Formula, Symmetry, Case, Functional, Remark, Mean atomic volume [Å^3/atom], observed
simple cubic Sn, -, -, rSCAN, -, 29, Sn (I41/amd): volume 27.05 Å³/atom (diffraction)
AlB₃N₄, "Imm2, no. 44", -, GFN1-xTB (tight binding), doubtful: it relaxed to a cell whose proportions differ from the given one's by over 8%, 12, -
Hf₂N, "P4₂/mnm, no. 136", ε_biax = -1% in the (001) plane, PET-OMat-S (machine-learned potential), -, 15, -
CdF₂, "P4₂/mnm, no. 136", ε_biax = +2.4% in the (001) plane, PBE, -, 16, unstrained CdF2 (Fm-3m): volume 13.03 Å³/atom (diffraction)
Mg3Zn2O5, R-3m, -3% uniaxial strain along [1-100], PBEsol, -, 9, -
Ca₄GeN₄, "P2₁/c, no. 14", ε_biax = +3% in the (010) plane, PET-OMat-S (machine-learned potential), -, 17, -
WCo₂, "P3̄m1, no. 164", -, r2SCAN, doubtful, 13, -
SnSi2CGe2, P3m1, -, r2SCAN, -, 19, -
GaP, R-3m, +1.5% biaxial strain in the (0001) plane, GFN1-xTB (tight binding), -, 24, unstrained GaP (F-43m): volume 20.24 Å³/atom (diffraction)
BaZnO2, P3121, -, PBE, -, 18, volume 17.00 Å³/atom (diffraction)
In₃Ga₂Al₃P₈, "Cm, no. 8", ε_biax = +1.5% in the (001) plane, r2SCAN, -, 23, -
face-centered cubic Pt, -, -, GFN1-xTB (tight binding), -, 17, volume 15.09 Å³/atom (diffraction)
LaReFe₉Co₂, "Imm2, no. 44", -, PBE, -, 13, -
Zr₆CoZn, "Pm3̄, no. 200", -, PBEsol, -, 19, -
MnP-type NiSi, -, pressure: 20 GPa, PBEsol, -, 11, NiSi (Pnma) at ambient pressure: volume 12.10 Å³/atom (diffraction)
TiSi₅N₈, "I4̄, no. 82", -, GFN1-xTB (tight binding), -, 10, -